Calculated properties

formula & space group & system & experiment & method & remark & result \\
\hline
monoclinic K5Br4I & C2/m, No. 12 & in the Tl5Br4I lattice & - & hybrid DFT (HSE06) & - & calculated band gap 4.93 eV \\
triclinic C26H26Br2N2O3 & P-1, No. 2 & - & - & OFR2 & - & calculated smallest direct gap 1.075 eV \\
tetragonal Lu3Ta2N5O2 & I4/mmm, No. 139 & - & - & hybrid DFT (HSE06) & doubtful: it includes the strain energy of another functional's geometry & formation energy -1.83 eV/atom \\
coesite (silica) & - & uniaxial strain ∥ [001]: -2.4% & unstrained SiO2 (amorphous, fused silica): band gap 9.0 eV (298 K) & DFT (PBEsol) & doubtful: a label or description may not fit the structure that was computed & calculated band gap 5.60 eV \\
cubic TaRhCu4 & F-43m, No. 216 & - & - & hybrid DFT (HSE06) & - & volume 12.7 Å³/atom \\
rhombohedral BaCa2Zn2MgCd & R3m, No. 160 & - & - & DFT (r2SCAN) & - & bulk modulus 24 GPa \\
tetragonal Ca4Au3Sb & I4/mmm, No. 139 & - & - & hybrid DFT (HSE06) & - & formation energy -0.81 eV/atom \\
monoclinic IrTaO4 & P2/c, No. 13 & - & - & SevenNet-l3i5 (machine-learned potential) & without LO-TO splitting & highest zone-center phonon 758 cm-1 \\
Y2Al3InN6 & P1 & - & - & DFT (r2SCAN) & doubtful & hole mass (harmonic mean over directions) 1.749 m_e \\
tetragonal Rh3NiCu2 & P4mm, No. 99 & - & - & DFT (LDA) & doubtful: it includes the strain energy of another functional's geometry & formation energy 0.08 eV/atom \\
cubic TiMo3 & Fm-3m, No. 225 & +1% (111) biaxial strain & - & MACE-MPA-0 (machine-learned potential) & - & volume 15.9 Å³/atom \\
rhombohedral CsErO2 & R-3m, No. 166 & - & - & r2SCAN-L & - & largest spin moment on one atom 2.880 μB \\
CoPtPdSi3 & P4mm & at 15 GPa & - & DFT (r2SCAN) & - & calculated band gap 0.00 eV \\
4H-silver & P63/mmc, No. 194 & - & volume 18.04 Å³/atom (diffraction) & revTPSS & - & volume 16.7 Å³/atom \\
TaTiPtSe6 & Cm & at 2 GPa & - & vdW-DF-C09 & - & density of states within about 0.2 eV of the Fermi level 0.539 states/eV per atom \\
cubic Nb3Cu & Pm-3n, No. 223 & in the Nb3Au lattice & - & PET-OMat-S (machine-learned potential) & - & longitudinal speed of sound in a polycrystal 4.934 km/s; transverse speed of sound in a polycrystal 2.480 km/s; elastic Debye temperature 315.9 K \\